compound	symmetry	system	observed	theory	result
Cd2AlTaO6	R-3	-	-	DD-r2SCANH with spin-orbit coupling	excess of the least direct gap over the band gap by DD-r2SCANH 0.00 eV
cubic Ca₂AuSb	#225	share: 40	-	HSE06 with 40% exact exchange	band gap by HSE06 with 40% exact exchange 0.47 eV
rhombohedral TlIn₂Ga₂O₆(AsO₄)	#148	-	-	r2SCAN+rVV10	shear modulus 60 GPa; Young's modulus 160 GPa
Cu2AlO2	P-3m1	-	-	r2SCAN	shear modulus 63 GPa; Young's modulus 168 GPa
tetragonal KTlSe₂	#140	-	-	HSE06	computed least direct gap 2.02 eV; density 5.54 g/cm³; energy above competing phases -30 meV/atom
rhombohedral tungsten diboride (WB₂)	#166	-	WB2 (P63/mmc): band gap = 0 eV (metallic, no gap)	PBEsol	computed band gap 0.00 eV
orthorhombic Sc₄SbAs₃	#25	spin-unpolarized	-	r2SCAN+rVV10	computed band gap 0.00 eV
tetragonal Al₂SbAs	#115	-	-	r2SCAN+rVV10	share of the equilibrium shape on {001} 0.0 %
hexagonal CsNb₅W₄Si₁₈N₃₆	#174	-	-	r2SCAN	density 4.47 g/cm³; energy above competing phases 41 meV/atom; cohesive energy 6.17 eV/atom; states at Fermi level 0.14 per eV per atom
cubic SrMgZn₃Se₅	#198	-	-	r2SCAN+rVV10	volume 24.5 Å³ per atom
hexagonal Ti₃GeN₂	#194	(20-21) facet	-	r2SCAN	surface energy 1.68 J/m²
vulcanite copper monotelluride	#59	-	density = 7.09 g/cm³ (orthorhombic, 298 K), cohesive energy = 578 kJ/mol, or 3 eV per atom (heats of formation)	r2SCAN+rVV10	density 6.99 g/cm³; energy above competing phases -1 meV/atom; cohesive energy 3.39 eV/atom; states at Fermi level 0.35 per eV per atom
rhombohedral aluminum vanadate (AlVO₄)	#148	-	-	r2SCAN	bulk modulus 49 GPa
monoclinic NaLiCa₂Lu₂Si₂O₈F₄	#4	-	-	r2SCAN	computed band gap 5.56 eV
triclinic PaTcTe₆SO₁₆(SO₄)₃	#1	-	-	r2SCAN+rVV10	bulk modulus 34 GPa
rhombohedral Ba₂CaB₆O₁₂	#148	(01-15) facet	-	DD-RSH-CAM, with the vacuum from r2SCAN	ionisation energy by DD-RSH-CAM at the most stable face 9.18 eV; electron affinity by DD-RSH-CAM -0.03 eV